Simulation summary

We ran PET-OMat-S (machine-learned potential) on PbSi5C6 [P3m1] and found that its cell volume per atom is 11.7 Å^3/atom. When In3TeSeS [Cm] (4.5 GPa) is calculated with TPSS, the effective mass of electrons is 0.12 m_0. When hexagonal close-packed Ru (+2.25% (0001) biaxial strain, out-of-plane dimension fixed) is calculated with PBEsol (remark: without LO-TO splitting), the highest Γ-point phonon frequency is 252 cm-1. We ran PET-OMat-S (machine-learned potential) on SrCaCo2O5 [Pmmm] and found that its cell volume per atom is 12.3 Å^3/atom. When AlGaP2 [P-4m2] is calculated with LDA (remark: doubtful), the effective mass of electrons is 0.47 m_0. We ran r²SCAN+D3(BJ) on WSe3 [P4/ncc] ((001)-plane biaxial strain: -1%) and found that its cell volume per atom is 28.3 Å^3/atom. We ran PBE on GeSi3 [P-4m2] (+3% (100) biaxial strain, out-of-plane dimension fixed) and found that its mean NN distance is 2.431 Å, its min. Ge–1NN distance is 2.456 Å and its maximum distance from Ge to its first-shell neighbors is 2.482 Å. When TmSb [F-43m] is calculated with r²SCAN+rVV10, the maximum spin magnetic moment on a single atom is 1.675 μ_B and the E − E_rocksalt is 703.1 meV atom⁻¹. When ScLuTi2O6 [P-3m1] (+2.4% biaxial strain in the (10-10) plane) is calculated with PBE, the DOS near EF (about ±0.2 eV) is 0.481 states/eV per atom, the electron spin polarization in an energy window around EF is 55.99 %, the maximum spin magnetic moment on a single atom is 0.369 μ_B and the average in-plane stress (tensile positive) is 5.808 GPa. When Ni4Ta2O9 [P-3c1] is calculated with PBE+U, the cell volume per atom is 10.9 Å^3/atom. When A15 Zr3Sn [Pm-3n] is calculated with r²SCAN (remark: without LO-TO splitting), the highest Γ-point phonon frequency is 237 cm-1. We ran PBE on HgZnS2 [P3m1] (-2% axial strain in the [11-20] direction) and found that its strain energy Es is 1.801 meV atom⁻¹ and its σ_uniaxial (tensile > 0) is -1.155 GPa. When Si6GeSn5 [Cm] (+2.25% [010]/[001] shear strain) is calculated with PBEsol, the strain energy Es is 0.966 meV atom⁻¹ and the τ_shear is 0.501 GPa. We ran PBEsol on Ta2AsP [P-6m2] and found that its unit-cell edge length a is 3.324 Å, its lattice parameter c is 6.780 Å, its theoretical density is 11.97 g/cm³, its mean NN distance is 2.538 Å, its min. As–1NN distance is 2.606 Å and its maximum distance from As to its first-shell neighbors is 2.606 Å. When PbCdSeTe [R3m] (+1.5% axial strain in the [11-20] direction) is calculated with r²SCAN, the unit-cell edge length a is 4.330 Å, the lattice parameter c is 21.09 Å, the theoretical density is 7.581 g/cm³, the mean NN distance is 2.967 Å, the min. Pb–1NN distance is 3.091 Å and the maximum distance from Pb to its first-shell neighbors is 3.224 Å. We ran r²SCAN on TiW2Ta2 [Cm] and found that its DOS near EF (about ±0.2 eV) is 1.003 states/eV per atom. We ran r²SCAN on MgHgO2 [P3m1] (remark: doubtful: it includes the strain energy of another functional's geometry) and found that its enthalpy of formation is -1.52 eV per atom. When CSi3O8 [C2] is calculated with PBE (remark: doubtful: it includes the strain energy of another functional's geometry), the enthalpy of formation is -2.18 eV per atom. We ran GFN1-xTB (tight binding) on chlorargyrite (AgCl) ((110)-plane biaxial strain: +1.5%) and found that its cell volume per atom is 21.9 Å^3/atom. When unstrained AgCl (Fm-3m) is measured, the volume is 21.33 Å³/atom (diffraction). When rock salt HfN [Fm-3m] is calculated with LAK, the cell volume per atom is 11.8 Å^3/atom. Measurements on HfN (Fm-3m) find a volume of 11.53 Å³/atom (diffraction). When Ba2SrTi3O9 [Cm] is calculated with rigid-ion Morse (force field) (remark: doubtful), the cell volume per atom is 12.6 Å^3/atom. We ran r²SCAN+rVV10 on Al6Se5S [Cm] and found that its computed direct band gap is 1.820 eV. We ran PET-OMAD-S (machine-learned potential) on eta2-AlCu [C2/m] ((001)-plane biaxial strain: +1%) and found that its cell volume per atom is 13.8 Å^3/atom. In experiments on unstrained AlCu (C2/m), the volume is 14.03 Å³/atom (diffraction). When ZrSiO4 [Cmmm] (fixed ZrGeO4 cell) is calculated with HSE06@PBE, the computed bandgap is 3.26 eV. When unstrained ZrSiO4 (I41/amd) is measured, the band gap is 7.1 eV (estimate from synchrotron-excited luminescence spectra). When hexagonal GeO2 ((0001)-plane biaxial strain: +1%) is calculated with LAK, the strain energy Es is 0.154 meV atom⁻¹ and the average in-plane stress (tensile positive) is 0.726 GPa. We ran PBEsol on Li3Ni3AgO8 [R-3m] (+3% (0001) biaxial strain, out-of-plane dimension fixed) and found that its computed bandgap is 0.00 eV. When Sr2RuSnO6 [I4/m] ((100)-plane biaxial strain: -0.5%) is calculated with MACE-MPA-0 (machine-learned potential) (remark: not the ground state), the cell volume per atom is 13.2 Å^3/atom. When CaTi2SnO6 [Fm-3m] is calculated with SevenNet-0 (machine-learned potential), the lowest optical-branch frequency at the BZ center (negative for an imaginary mode) is -189.3 cm-1. When NbWS2Te2 [P-6m2] is calculated with r²SCAN+rVV10, the DOS near EF (about ±0.2 eV) is 0.774 states/eV per atom. We ran AM05 on a sheet of PdTaNbS6 and found that its DOS near EF (about ±0.2 eV) is 0.158 states/eV per atom. When Co3S4 [Fd-3m] (+1.5% uniaxial strain along [001]) is calculated with revPBE, the DOS near EF (about ±0.4 eV) is 0.613 states/eV per atom. We ran PBE on NbW3S4Se4 [Pm] (remark: doubtful: it includes the strain energy of another functional's geometry) and found that its enthalpy of formation is -0.75 eV per atom.